With PBE, we obtain for InFe2Sc2 (space group P4/mbm, No. 127) an atomic volume of 18 Å3/atom.
Calculations on VBiSe4 (space group P-6m2, No. 187) with PBE+D3(BJ) yield an atomic volume of 23 Å3/atom.
Calculations on ZnAuP3 (space group C2/m, No. 12) (under uniaxial strain of -3% in the [100] direction) with SevenNet-0 (machine-learned potential) yield an atomic volume of 19 Å3/atom.
Calculations on Ga2Ni6Y3 (space group Im-3m, No. 229) with PBE yield an atomic volume of 16 Å3/atom.
With r2SCAN+D3(BJ), we obtain for Ga4In4SSe7 (space group Pm, No. 6) (under uniaxial strain of -2.4% in the [010] direction) an atomic volume of 26 Å3/atom.
Calculations on ScGaNd2O6 (space group P4/mmm, No. 123) (10 GPa) with LDA yield an atomic volume of 11 Å3/atom.
Calculations on GeSi2O6 (space group C2, No. 5) with PBEsol yield an atomic volume of 13 Å3/atom.
Calculations on NbRu2Al (space group P4/mmm) (-1.2% uniaxial strain along [100]) with MACE-MPA-0 (machine-learned potential) yield an atomic volume of 15 Å3/atom. In the lab, unstrained NbRu2Al (Fm-3m) shows a volume of 14.43 Å³/atom (diffraction).
Calculations on MgSbBiS (space group P4/nmm) (at 3 GPa) with PBEsol yield an atomic volume of 23 Å3/atom.
Calculations on NiPtCo2Si4 (space group Pm, No. 6) (under biaxial strain of -1.5% in the (001) plane) with PBE yield an atomic volume of 13 Å3/atom.
With PET-OMAD-S (machine-learned potential), we obtain for Ti2V2CN (space group C2/m) (+0.5% biaxial strain in the (001) plane) an atomic volume of 11 Å3/atom.
With LDA, we obtain for GeSiS2Se2 (space group C2, No. 5) (ordered, space group C2, 50% unlike pairs) an atomic volume of 23 Å3/atom.
With LDA, we obtain for cubic perovskite NbSrO3 an atomic volume of 13 Å3/atom. Measurements on NbSrO3 (Pnma) find a volume of 13.07 Å³/atom (diffraction).
With PBE, we obtain for Co2RuNb (space group P4/mmm, No. 123) an atomic volume of 13 Å3/atom.
Calculations on beta-GaN with rev-vdW-DF2 yield an atomic volume of 12 Å3/atom. Measurements on GaN (P63mc) find a volume of 11.52 Å³/atom (diffraction).
Calculations on Ni3Co4Fe (space group P3m1, No. 156) with MEAM (force field) yield an atomic volume of 11 Å3/atom.
Calculations on CrP (space group P63/mmc) with PBE (remark: doubtful) yield an atomic volume of 17 Å3/atom. As measured, CrP (Pnma) has a volume of 12.47 Å³/atom (diffraction).
Calculations on In2PAs (space group P-4m2, No. 115) (under biaxial strain of -1% in the (001) plane) with GFN1-xTB (tight binding) yield an atomic volume of 27 Å3/atom.
Calculations on WMo3Se8 (space group Imm2, No. 44) with PBE+D3(BJ) yield an atomic volume of 20 Å3/atom.
Calculations on NbZr4N5 (space group Immm, No. 71) with PBEsol yield an atomic volume of 12 Å3/atom.
Calculations on SnSi4 (space group R-3m) with LDA yield an atomic volume of 22 Å3/atom.
Calculations on Bi2Sb (space group C2/m, No. 12) (under uniaxial strain of +2% in the [001] direction) with MACE-MPA-0 (machine-learned potential) yield an atomic volume of 35 Å3/atom.
Calculations on In5GaN6 (space group P3m1) (+1% uniaxial strain along [0001]) with LDA yield an atomic volume of 15 Å3/atom.
Calculations on BAl3As4 (space group Amm2) (-1.5% biaxial strain in the (100) plane) with PBEsol yield an atomic volume of 20 Å3/atom.
With r²SCAN, we obtain for Cd4SSe3 (space group Pmmm) an atomic volume of 22 Å3/atom.
Calculations on ZrSeTe (space group P3m1, No. 156) with optB88-vdW yield an atomic volume of 29 Å3/atom.
With MACE-MPA-0 (machine-learned potential), we obtain for Ta3Ti2HfN6 (space group Pmm2, No. 25) an atomic volume of 11 Å3/atom.
Calculations on Ba2OI2 (space group Cmmm, No. 65) with MACE-MPA-0+D3(BJ) (machine-learned potential) yield an atomic volume of 35 Å3/atom.
With r²SCAN, we obtain for GaB2Sb3 (space group P3m1, No. 156) an atomic volume of 21 Å3/atom.
Calculations on TiHfSrBaO6 (space group Pmm2, No. 25) (under biaxial strain of -1.5% in the (001) plane) with LDA yield an atomic volume of 13 Å3/atom.
Calculations on TaScSn2O6 (space group Fm-3m, No. 225) (20 GPa) with PET-MAD-S 1.6 (machine-learned potential) yield an atomic volume of 12 Å3/atom.
With PBE, we obtain for GaScO3 (space group Pnma, No. 62) an atomic volume of 10 Å3/atom.